DFT-r2SCAN run on YCo2P2 (I4/mmm), -2.4% biaxial strain in the (100) plane finished: lattice parameter c = 9.123 Å, ρ_calc = 6.724 g cm⁻³, average nearest-neighbor distance = 2.337 Å, minimum first-shell distance around Co = 2.186 Å, distance from cobalt to the furthest atom in its first coordination sphere = 2.233 Å, lattice strain Δd/d0 of the (100) planes = 1.306 %
HSE06+D3 run on GeO2 (Ibam), at 6 GPa finished: lattice parameter c = 5.048 Å, ρ_calc = 4.873 g cm⁻³, average nearest-neighbor distance = 1.773 Å, average distance from the Ge site to its 4 nearest neighbors = 1.773 Å; vs experimental value: GeO2 (phase not stated) at ambient pressure: density = 4.228 g/cm³ (298 K)
DFT-r2SCAN run on rutile SnO2 (P42/mnm), +1.5% biaxial strain in the (100) plane finished: lattice parameter c = 3.256 Å, ρ_calc = 6.798 g cm⁻³, average nearest-neighbor distance = 2.062 Å, minimum first-shell distance around O = 2.062 Å, distance from oxygen to the furthest atom in its first coordination sphere = 2.085 Å, lattice strain Δd/d0 of the (100) planes = -1.919 %; vs experimental value: unstrained SnO2 (P42/mnm): density = 6.95 g/cm³ (298 K); unstrained SnO2 (tetragonal, P42/mnm): a = 4.761, c = 3.201 Å (polycrystal, minority phase in sintered SnTe pellet, powder XRD Rietveld)
DFT-r2SCAN run on potassium sodium titanium fluoride (KNaTiF6) (P312), +2% biaxial strain in the (10-10) plane finished: lattice parameter c = 5.480 Å, ρ_calc = 2.466 g cm⁻³, average nearest-neighbor distance = 2.010 Å, minimum first-shell distance around F = 1.875 Å, distance from fluorine to the furthest atom in its first coordination sphere = 1.880 Å, lattice strain Δd/d0 of the (10-10) planes = -1.742 %
DFT-r2SCAN run on Sr-Ca-La-Ni compound SrCa2LaNi (P4/mmm), -1.5% biaxial strain in the (100) plane finished: lattice parameter c = 5.249 Å, ρ_calc = 3.398 g cm⁻³, average nearest-neighbor distance = 2.996 Å, minimum first-shell distance around Sr = 3.897 Å, distance from strontium to the furthest atom in its first coordination sphere = 4.125 Å, lattice strain Δd/d0 of the (100) planes = 0.935 %
r²SCAN+D3(BJ) run on MgNbVO2F8 (Cm) (remark: doubtful: two programs disagree under rVV10) finished: lattice parameter c = 7.583 Å
DFT-HSE06 run on rubidium gold carbide (RbAuC2) (P42/mmc) (remark: doubtful: two programs disagree under PBEsol) finished: lattice parameter c = 8.381 Å
DFT-r2SCAN run on zinc tin fluoride (ZnSnF6) (R-3) finished: lattice parameter c = 13.94 Å, ρ_calc = 4.659 g cm⁻³, average nearest-neighbor distance = 1.980 Å, minimum first-shell distance around Zn = 2.019 Å, distance from zinc to the furthest atom in its first coordination sphere = 2.019 Å; vs experimental value: a = 5.216, c = 13.801 Å (diffraction)
DFT-HSE06 run on RbClF (I4/mmm) (remark: doubtful: two programs disagree under PBEsol) finished: lattice parameter c = 19.11 Å
DFT-r2SCAN run on Ge6SSe3Te2 (Pmm2) (remark: doubtful) finished: lattice parameter c = 12.96 Å
DFT-r2SCAN run on W-Ru-Al compound WRu4Al3 (I4/mmm), -0.75% uniaxial strain along [100] finished: lattice parameter c = 12.06 Å, ρ_calc = 10.20 g cm⁻³, average nearest-neighbor distance = 2.587 Å, minimum first-shell distance around W = 2.602 Å, distance from tungsten to the furthest atom in its first coordination sphere = 2.618 Å, mean ε_trans = 0.206 %
DFT-r2SCAN run on sodium gallium oxide (NaGaO2) (I-42d), -2% biaxial strain in the (100) plane finished: lattice parameter c = 7.514 Å, ρ_calc = 4.142 g cm⁻³, average nearest-neighbor distance = 1.956 Å, minimum first-shell distance around Ga = 1.839 Å, distance from gallium to the furthest atom in its first coordination sphere = 1.847 Å, lattice strain Δd/d0 of the (100) planes = 1.455 %; vs experimental value: unstrained NaGaO2 (β-NaFeO2 type, Pna21): density = 3.91 g/cm³
DFT-PBEsol run on HgSnF6 (R-3) finished: lattice parameter c = 15.01 Å, ρ_calc = 5.698 g cm⁻³, average nearest-neighbor distance = 2.024 Å
DFT-r2SCAN run on CsKRb2Mg4P4 (I4mm), +1% biaxial strain in the (100) plane finished: lattice parameter c = 16.26 Å, ρ_calc = 2.835 g cm⁻³, average nearest-neighbor distance = 2.924 Å, minimum first-shell distance around Rb = 3.488 Å, distance from rubidium to the furthest atom in its first coordination sphere = 4.507 Å, lattice strain Δd/d0 of the (100) planes = -0.306 %
DFT-r2SCAN run on Sc-Co-Ni compound Sc5Co4Ni (P4/mmm), +0.8% uniaxial strain along [100] finished: lattice parameter c = 15.60 Å, ρ_calc = 5.533 g cm⁻³, average nearest-neighbor distance = 2.710 Å, minimum first-shell distance around Co = 2.691 Å, distance from cobalt to the furthest atom in its first coordination sphere = 2.752 Å, mean ε_trans = -0.174 %
DFT-PBEsol run on HgIn4Sb4S (R3m), +2% uniaxial strain along [1-100] finished: lattice parameter c = 54.72 Å, ρ_calc = 5.901 g cm⁻³, average nearest-neighbor distance = 2.728 Å, minimum first-shell distance around In = 2.488 Å, distance from indium to the furthest atom in its first coordination sphere = 2.825 Å, mean ε_trans = -0.592 %
DFT-PBEsol run on cinnabar CdTe, -1.2% biaxial strain in the (10-10) plane finished: lattice parameter c = 10.14 Å, ρ_calc = 6.651 g cm⁻³, average nearest-neighbor distance = 2.818 Å, minimum first-shell distance around Cd = 2.814 Å, distance from cadmium to the furthest atom in its first coordination sphere = 2.832 Å, lattice strain Δd/d0 of the (10-10) planes = 1.293 %; vs experimental value: unstrained CdTe (cubic, F-43m): density = 5.87 g/cm³ (300 K)
DFT-r2SCAN run on Al5N2P3 (R3m), -2.4% uniaxial strain along [11-20] finished: lattice parameter c = 44.46 Å, ρ_calc = 2.665 g cm⁻³, average nearest-neighbor distance = 2.076 Å, minimum first-shell distance around N = 1.893 Å, distance from nitrogen to the furthest atom in its first coordination sphere = 2.157 Å, mean ε_trans = 0.597 %
DFT-r2SCAN run on barium bismuth tantalum oxide (Ba2BiTaO6) (R-3), -2% biaxial strain in the (10-10) plane finished: lattice parameter c = 14.42 Å, ρ_calc = 8.177 g cm⁻³, average nearest-neighbor distance = 2.168 Å, minimum first-shell distance around O = 1.984 Å, distance from oxygen to the furthest atom in its first coordination sphere = 1.996 Å, lattice strain Δd/d0 of the (10-10) planes = 1.937 %
DFT-PBEsol run on Sr2AlNbO6 (I4/m), -2.4% uniaxial strain along [110] finished: lattice parameter c = 7.837 Å, ρ_calc = 5.615 g cm⁻³, average nearest-neighbor distance = 2.047 Å, minimum first-shell distance around Al = 1.852 Å, distance from aluminum to the furthest atom in its first coordination sphere = 1.932 Å, mean ε_trans = 0.650 %
DFT-HSE06 run on Mg2Hg2Zn3Te7 (R3m) (remark: doubtful: two programs disagree under PBEsol) finished: lattice parameter c = 77.09 Å
DFT-r2SCAN run on theta-TaN (P-6m2), -0.75% biaxial strain in the (10-10) plane finished: lattice parameter c = 2.863 Å, ρ_calc = 15.20 g cm⁻³, average nearest-neighbor distance = 2.213 Å, minimum first-shell distance around Ta = 2.213 Å, distance from tantalum to the furthest atom in its first coordination sphere = 2.223 Å, lattice strain Δd/d0 of the (10-10) planes = 0.410 %; vs experimental value: unstrained TaN (P-6m2): a = 2.94, c = 2.89 Å (single crystal, single-crystal XRD); unstrained TaN (hexagonal): density = 14.36 g/cm³ (X-ray density)
DFT-r2SCAN run on HfTiSi2S8 (I-4m2), -1.5% uniaxial strain along [100] finished: lattice parameter c = 7.360 Å, ρ_calc = 3.739 g cm⁻³, average nearest-neighbor distance = 2.185 Å, minimum first-shell distance around Ti = 2.531 Å, distance from titanium to the furthest atom in its first coordination sphere = 2.611 Å, mean ε_trans = 0.276 %
DFT-HSE06 run on Ga4AsPSb2 (I-4), +1% uniaxial strain along [100] finished: lattice parameter c = 11.62 Å, ρ_calc = 5.195 g cm⁻³, average nearest-neighbor distance = 2.468 Å, minimum first-shell distance around Ga = 2.397 Å, distance from gallium to the furthest atom in its first coordination sphere = 2.652 Å, mean ε_trans = -0.292 %